Calculated properties

PET-OMAD-S (machine-learned potential) run on Ga4SbAs3 (P-43m), +3% uniaxial strain along [110] finished: mean atomic volume = 24.5 Å3/atom
PET-MAD-S 1.6 (machine-learned potential) run on ZnS (P63mc), +1.5% uniaxial strain along [0001] finished: mean atomic volume = 19.7 Å3/atom; vs experiment: unstrained ZnS (16-layer polytype, P63mc): volume 19.78 Å³/atom (diffraction)
PBEsol run on tetragonal ScAlN₂ (P4/mmm), ε_biax = +2.4% in the (100) plane finished: mean atomic volume = 10.3 Å3/atom
MACE-MPA-0 (machine-learned potential) run on Si5C3Ge2 (I-4m2), at 6 GPa (remark: doubtful: it relaxed to a cell whose proportions differ from the given one's by over 8%) finished: mean atomic volume = 13.4 Å3/atom
PBEsol run on cubic CuCo₅S₈ (F-43m) finished: mean atomic volume = 14.1 Å3/atom
PBE run on rutile TiO2 (P42/mnm) finished: mean atomic volume = 10.7 Å3/atom; vs experiment: volume 10.41 Å³/atom (diffraction)
PBEsol run on tetragonal PbTiO₃ (P4mm), ε_biax = -3.6% in the (001) plane finished: mean atomic volume = 13.1 Å3/atom; vs experiment: unstrained PbTiO3 (P4mm): volume 12.66 Å³/atom (90 K, diffraction)
MACE-MPA-0 (machine-learned potential) run on orthorhombic La₃NbO₇ (Cmcm), -3% uniaxial strain parallel to [100] finished: mean atomic volume = 15.1 Å3/atom; vs experiment: unstrained La3NbO7 (Cmcm): volume 15.01 Å³/atom (diffraction)
LDA run on rhombohedral LiIn (R-3m) finished: mean atomic volume = 19.8 Å3/atom; vs experiment: LiIn (Fd-3m): volume 19.53 Å³/atom (diffraction)
MACE-MPA-0+D3(BJ) (machine-learned potential) run on MgHg2PbS4 (P3m1) finished: mean atomic volume = 27.1 Å3/atom
PBE run on rock-salt AgCl (Fm-3m) finished: mean atomic volume = 22.0 Å3/atom; vs experiment: volume 21.33 Å³/atom (diffraction)
PET-MAD-S 1.6 (machine-learned potential) run on monoclinic Al₃GaO₆ (Cm), ε_biax = -1.5% in the (010) plane finished: mean atomic volume = 9.5 Å3/atom
PBEsol run on trigonal K₃NaS₂O₈ (P-3m1), pressurized to 10 GPa finished: mean atomic volume = 12.1 Å3/atom; vs experiment: K3NaS2O8 (P-3m1) at ambient pressure: volume 14.59 Å³/atom (diffraction)
PBE run on Ti4AlN3 (P63/mmc), -1.2% uniaxial strain along [11-20] finished: mean atomic volume = 11.3 Å3/atom; vs experiment: unstrained Ti4AlN3 (P63/mmc): volume 11.33 Å³/atom (diffraction)
revPBE run on rock-salt GeSe (Fm-3m), +1.5% biaxial strain in the (001) plane finished: mean atomic volume = 24.9 Å3/atom; vs experiment: unstrained GeSe (Pnma): volume 22.57 Å³/atom (diffraction)
PBEsol run on rock-salt PbS finished: mean atomic volume = 25.7 Å3/atom; vs experiment: volume 26.06 Å³/atom (250 K, diffraction)